Pb11Sn2Si (#160)
functional: PET-MAD-S 1.6 (machine-learned potential)
G_VRH: 12.39 GPa
E_Hill: 33.15 GPa
elastic tensor component C11: 53.21 GPa
elastic tensor component C12: 26.45 GPa
elastic tensor component C13: 22.58 GPa
elastic tensor component C33: 56.39 GPa

CoRuW2 (#123)
functional: LDA
DOS near EF (about ±0.2 eV): 0.816 states/eV per atom
mean carrier speed at the Fermi energy: 5.069 10⁵ m/s

Li3ClI2 (#44)
functional: SCAN+rVV10
formation enthalpy: -1.73 eV/atom

NbOF2 (#123)
functional: MACE-MPA-0 (machine-learned potential)
G_VRH: 50.29 GPa
E_Hill: 131.5 GPa
elastic tensor component C11: 228.3 GPa
elastic tensor component C12: 19.02 GPa
elastic tensor component C13: 23.92 GPa
elastic tensor component C33: 498.5 GPa

ReW8 (#139)
functional: GFN1-xTB (tight binding)
average volume per atom: 17.0 Å3/atom

ZnTa2O6 (P42/mnm)
functional: HSE06
average volume per atom: 11.5 Å3/atom
experiment: ZnTa2O6 (Pbcn): volume = 11.32 Å³/atom (diffraction)

Nb11Ta (Cmmm)
functional: MACE-MPA-0 (machine-learned potential)
remark: doubtful: it relaxed to a cell whose proportions differ from the given one's by over 8%
average volume per atom: 18.3 Å3/atom

rock salt ZnO, under uniaxial strain of -0.5% in the [111] direction
functional: TASK
electron band mass: 0.24 m_0
experiment: unstrained ZnO (wurtzite, P63mc): electron mass = 0.28 m_e (isotropic)